ScGa$_{3}$O$_{6}$ in R3, #146
functional: DFT-PBEsol
m$_{h}$* (harmonic average over directions): 1.874 m_e
max. Γ phonon freq. (computed cell): 658.2 cm-1
alloy formation enthalpy from the R$\bar{3}$c parent compounds Sc$_{2}$O$_{3}$ and Ga$_{2}$O$_{3}$: 24.19 meV atom⁻¹

3R-molybdenum diselenide, two-dimensional (2D) nanosheet, 4-layer-thick film
functional: DFT (LDA)
calculated lowest direct band-gap energy E$_{dir}$: 1.338 eV
experimental value: bulk MoSe2 (P63/mmc): smallest direct gap 1.47 eV (single crystal, optical absorption)

SrZnAlSi$_{2}$ (11$\bar{2}$0) surface in P3m1, #156, film thickness 6.2 Å
functional: DFT-PBE
specific surface energy: 0.74 J/m²

Sn$_{2}$PbS$_{3}$ (10$\bar{1}$0) surface in P$\bar{3}$m1, #164, film thickness 3.6 Å
functional: DFT-PBE
electron affinity: 4.04 eV

Zn$_{2}$HfO$_{4}$ in Fd$\bar{3}$m, #227
functional: DFT-PBE
remark: doubtful: it includes the strain energy of another functional's geometry
formation energy: -2.13 eV per atom

ScGaO$_{3}$ (001) surface in Pnma, #62, film thickness 10.0 Å
functional: HSEsol
VBM depth below vacuum: 7.49 eV

Cr3FeO6 in R3
functional: DFT-PBE
a: 4.964 Å
unit-cell parameter c: 13.86 Å

Sc$_{2}$In (11$\bar{2}$0) surface in P6$_{3}$/mmc, #194, film thickness 5.0 Å
functional: DFT-PBEsol
E$_{vac}$ − E$_{F}$: 3.61 eV

NaLiAl$_{2}$S$_{4}$ (11$\bar{2}$0) surface in P3m1, #156, film thickness 5.8 Å
functional: DFT-PBE
specific surface energy: 0.17 J/m²

monoclinic InGaAl2O6 in Cm, #8, Si on the Al site (Si_Al) (site 2 of 2), 1-in-6 replacement
functional: DFT (r2SCAN)
calculated largest eigenvalue gap in the neighborhood of the Fermi level: 3.344 eV
calculated occupied-unoccupied gap: 0.000 eV

Zr$_{2}$AlN (10$\bar{1}$0) surface in P6$_{3}$/mmc, #194, film thickness 8.4 Å
functional: PET-OMAD-S (machine-learned potential)
specific surface energy: 2.08 J/m²

Cs4PBr in R-3m, (11-20) surface, 9.4 Å film
functional: DFT (r2SCAN)
VBM depth below vacuum: 1.77 eV